How well do first-principles methods describe MgSc2Ga2 (P4/mbm)?

Lattice constant c. Calculations give 3.726 Å with GGA-PBEsol and 3.843 Å with r²SCAN. In the lab it is 3.917 Å (293 K, diffraction).

Lattice constant a. Calculations give 7.185 Å with GGA-PBEsol and 7.19 Å with r²SCAN. Measurements give 7.158 Å (293 K, diffraction).

Volume. Calculations give 20.14 Å³/atom with MACE-MPA-0 (machine-learned potential), 19.4 Å³/atom with GGA-PBEsol, 19.89 Å³/atom with r²SCAN, 20.14 Å³/atom with GGA-PBE and 19.72 Å³/atom with SCAN. Experiment gives 20.07 Å³/atom (293 K, diffraction).